Simulation summary

Within HSE06, Sc3NiZn2 [P4/mmm] is found to have an electronic density of states near the Fermi level (within about 0.2 eV) of 0.462 states/eV per atom.
Within HISS, Ti5Ga [Cmmm, #65] (+1% uniaxial deformation along [001]) is found to have a computed energy gap of 0.00 eV.
Hf2CoCuGe2 [P3m1, #156] was studied in MACE-MPA-0 (machine-learned potential) (remark: without LO-TO splitting), where its top zone-centre optical mode equals 247 cm^-1.
Experimentally, TiN (Fm-3m) has a volume of 9.49 Å³/atom (diffraction). Within optB88-vdW, TiN [R3m, #160] is found to have a volume per atom of 9.7 Å3/atom.
Within r2SCAN, AlNbO4 [F-43m] (at 2 GPa) (remark: without LO-TO splitting) is found to have a top zone-centre optical mode of 1070 cm^-1.
CdHg2ZnTe4 [P-4m2, #115] was studied in PET-OMat-S (machine-learned potential), where its volume per atom equals 34.8 Å3/atom.
hexacelsian (BaAl2Si2O8) [P-3, #147] was studied in DD-r2SCANH, where its computed energy gap equals 8.91 eV.
Ta2B [R3m, #160] was studied in LDA, where its electronic density of states near the Fermi level (within about 0.2 eV) equals 0.638 states/eV per atom.
Within PBEsol, Si4GeC3 [P-43m, #215] ((001)-plane biaxial strain: +0.8%) is found to have an electronic density of states near the Fermi level (within about 0.2 eV) of 0.137 states/eV per atom, an energy relative to the unstrained structure of 1.431 meV/atom and an average of the two in-plane principal stresses (tension taken as positive) of 2.293 GPa.
YbCo2 [Fd-3m] was studied in LDA (remark: 4f moments left out), where its net spin moment equals 0.42 Bohr magnetons per atom.
2H-SnS2 [P-3m1, #164] (sheared by +0.75% between the [0001] and [11-20] axes) was studied in LDA (remark: doubtful: it relaxed to a cell whose proportions differ from the given one's by over 8%), where its softest optical mode frequency at q = 0 (negative if unstable) equals 206.7 cm^-1.
As measured, MgTe (zincblende, F-43m) at ambient pressure has a band gap of 3.4 eV (direct, low temperature). Within sX-LDA, MgTe [P42/mnm] (at 1.5 GPa) is found to have a computed lowest direct bandgap of 2.803 eV.
CsRbLi2Zn2S4 [C2, #5] was studied in r2SCAN, where its mass per unit volume equals 3.557 g cm⁻³, its mean nearest-neighbour (NN) spacing equals 2.603 angstrom, its lattice constant a equals 7.407 angstrom, its cell parameter along the b axis equals 11.46 angstrom, its unit-cell edge length c equals 6.341 angstrom and its conventional-cell β equals 121.5 deg.
PbCdSn2Se4 [P2/m, #10] (+1.5% uniaxial deformation along [100]) was studied in PET-MAD-S 1.6 (machine-learned potential), where its volume per atom equals 27.0 Å3/atom.
Ba6PtAg [Amm2, #38] (fixed Ca6PtAg cell) was studied in PBEsol, where its softest optical mode frequency at q = 0 (negative if unstable) equals 31.06 cm^-1.
Ta2Nb2Ru [I4/mmm, #139] was studied in HSE06, where its computed energy gap equals 0.00 eV.
ZrVAl2 [I4/mmm, #139] was studied in PBEsol, where its softest optical mode frequency at q = 0 (negative if unstable) equals 97.89 cm^-1, its phonon-limited in-plane resistivity ρ_ab at 300 K equals 22.09 μΩ cm, its phonon-induced electrical resistivity in the c direction at 300 K equals 25.23 μΩ cm, its electron-phonon mass enhancement parameter λ equals 0.408 and its electron mean free path λ (300 K) equals 6.295 nm.
Within r2SCAN, SnSiO4 [Cmmm] (-4.5% biaxial strain in the (001) plane) is found to have a lattice constant a of 5.973 angstrom, a cell parameter along the b axis of 6.137 angstrom, a unit-cell edge length c of 3.054 angstrom, a mass per unit volume of 6.253 g cm⁻³, a mean nearest-neighbour (NN) spacing of 1.795 angstrom and a shortest Sn nearest-neighbour distance of 1.973 angstrom.
Cd2HgS3 [P63mc] was studied in GW (G0W0 from r2SCAN), where its computed energy gap equals 1.32 eV.
InGaGe2O7 [Imma, #74] was studied in MACE-MPA-0 (machine-learned potential), where its enthalpy of formation equals -1.73 eV/atom.
Mo2GaC MAX phase (+1% uniaxial deformation along [1-100]) was studied in PET-OMat-S (machine-learned potential), where its volume per atom equals 13.5 Å3/atom.
Ti2RuCu [Fm-3m, #225] was studied in HSE06, where its computed energy gap equals 0.00 eV.
BaRa3F8 [Pm-3m, #221] was studied in PET-MAD-S 1.6+D3(BJ) (machine-learned potential), where its B_0 equals 53 GPa.
LiBeP [R-3m] was studied in PET-OMAD-S+D3(BJ) (machine-learned potential), where its Hill shear modulus equals 60.61 GPa, its Young's modulus (Voigt–Reuss–Hill average) equals 143.3 GPa, its elastic stiffness constant C11 equals 176.5 GPa, its elastic stiffness constant C12 equals 36.09 GPa, its elastic stiffness constant C13 equals 28.56 GPa and its elastic stiffness constant C33 equals 142.3 GPa.